When Rb2CdF4 (I4/mmm) is calculated with HSE12, the average volume per atom is 20 A^3/atom.
When CaCO3 (Imm2) is calculated with SevenNet-0 (machine-learned potential), the average volume per atom is 12 A^3/atom. In the lab, CaCO3 (R-3c) shows a volume of 12.26 Å³/atom (diffraction).